Calculated properties

GeC3Si6 (Cm, monoclinic), +2% biaxial strain in the (001) plane | DFT (PBEsol) | volume: 14 Å³ per atom
Ta2NS (Amm2, orthorhombic), +2.4% uniaxial strain along [010] | PET-OMAD-S (machine-learned potential) | energy relative to the unstrained cell: 4.901 meV/atom | uniaxial stress, positive in tension: 4.821 GPa
HInO2 (Pa-3) | DFT (PBE) | mean electron mass: 0.20 electron masses
SrIBr (P4/nmm, tetragonal) | LAK | volume: 39 Å³ per atom
NiGe (Pm-3m) | DFT (PBEsol) | density of states within about 0.2 eV of the Fermi level: 0.535 states/eV per atom | mean Fermi velocity: 6.277 10⁵ m/s
AuHO (Aem2, orthorhombic), -2.4% biaxial strain in the (100) plane | r²SCAN+D3(BJ) | volume: 12 Å³ per atom
Ba2TiHfO6 (Fm-3m, cubic) | DFT (PBEsol) | energy of formation: -3.4 eV per atom
Al2PAs (R3m) | DFT-LDA | calculated band gap: 1.4 eV
KAlHf2O6 (P4/mmm) | DFT (PBEsol) | energy of formation: -2.5 eV per atom
B11 ZrAg (P4/nmm) | rev-vdW-DF2 | density of states within about 0.2 eV of the Fermi level: 0.571 states/eV per atom | mean Fermi velocity: 4.723 10⁵ m/s
YSc4N5 (R-3m, rhombohedral) | PET-MAD-S 1.6 (machine-learned potential) | energy of formation: -2.1 eV per atom
ReO3-type WO3, +0.8% biaxial strain in the (110) plane | DFT-LDA | density: 7.152 g/cm³ | mean distance to the nearest neighbour: 1.887 Å | strain normal to the (110) plane: -0.624 % [lab value: unstrained WO3 (P21/c): density 7.16 g/cm³ (crystalline, approximate)]
GeSi3O8 (C2, monoclinic), +2% biaxial strain in the (001) plane | HSE06@PBE | calculated smallest direct gap: 6.765 eV
W2AlN3 (P3m1, trigonal) | r²SCAN+D3(BJ)+SOC (remark: doubtful: it includes the strain energy of another functional's geometry) | energy of formation: -0.6 eV per atom
Na2CoAlO4 (C2/m), -0.8% uniaxial strain along [001] | PET-MAD-S 1.6 (machine-learned potential) | volume: 9 Å³ per atom
Ga2AlN3 (I-4m2, tetragonal) | DFT (PBE) | volume: 12 Å³ per atom
SrCdF4 (P4/mmm, tetragonal) | PBE+D3(BJ) | calculated smallest direct gap: 4.313 eV
HfZrTi2O8 (P422, tetragonal), -4.5% uniaxial strain along [110], other dimensions held | hybrid DFT (HSE06) | calculated band gap: 4.6 eV
B20 RhSn, +1% uniaxial strain along [110], other dimensions held | DFT (r2SCAN) (remark: doubtful) | density of states within about 0.2 eV of the Fermi level: 0.233 states/eV per atom
LaYLu2O6 (P4/mmm) | WC (remark: doubtful: it includes the strain energy of another functional's geometry) | energy of formation: -3.2 eV per atom
Fe3Co2Ni2 (Cm, monoclinic), +4.5% biaxial strain in the (010) plane | MACE-MPA-0 (machine-learned potential) | volume: 12 Å³ per atom
Si2COS (Cc, monoclinic), -0.8% uniaxial strain along [010] | PBE0@PBE | calculated smallest direct gap: 4.644 eV
SnGeSiN4 (P21/m, monoclinic), -2% biaxial strain in the (001) plane | DFT-LDA | lattice constant a: 7.927 Å | lattice constant b: 3.039 Å | lattice constant c: 8.275 Å | density: 5.228 g/cm³ | mean distance to the nearest neighbour: 1.789 Å | shortest distance from Sn to its first shell of neighbours: 1.971 Å
K2SeBr6 (Fm-3m, cubic), +1% uniaxial strain along [110] | DFT (PBE) | energy relative to the unstrained cell: 0.119 meV/atom | uniaxial stress, positive in tension: 0.132 GPa
Ru2NiAl3 (Pmmm), +2.25% uniaxial strain along [100] | DFT (PBE) | volume: 13 Å³ per atom
willemite-II Si3N4 | PET-MAD-S 1.6 (machine-learned potential) | volume: 10 Å³ per atom [lab value: Si3N4 (P63/m): volume 10.40 Å³/atom (295 K, diffraction)]
ZrSiC2 (R3m) | DFT (r2SCAN) (remark: doubtful: the cell is unstable against strain in DFT) | elastic constant C11: 285.6 GPa | elastic constant C12: 87.55 GPa | elastic constant C13: 95.05 GPa | elastic constant C33: 370.0 GPa | elastic constant C44: -8.61 GPa
Hf2ZrSi3N8 (P1, triclinic) | r²SCAN+D3(BJ)-ATM | calculated band gap: 3.1 eV
6H-SiC (P63mc), started as P63mc (form 2) | hybrid DFT (HSE06) | calculated smallest direct gap: 4.154 eV [lab value: SiC (3C, F-43m): smallest direct gap 6.0 eV (298 K)]
Cs2HgS2 (Pbam, orthorhombic), +2.4% biaxial strain in the (010) plane, other dimensions held | MACE-MPA-0 (machine-learned potential) | energy relative to the unstrained cell: 3.749 meV/atom | mean in-plane stress, positive in tension: 0.603 GPa
In3AlSb4 (Pm, monoclinic) | DFT (PBE) | volume: 35 Å³ per atom
2H beta-GaSe, -0.75% biaxial strain in the (0001) plane | PET-MAD-S 1.6+D3(BJ) (machine-learned potential) (remark: without LO-TO splitting) | top optical phonon: 307 cm⁻¹ [lab value: unstrained GaSe (hexagonal layered (beta), P63/mmc): highest zone-centre phonon 306.4 cm⁻¹ (single crystal, Raman scattering)]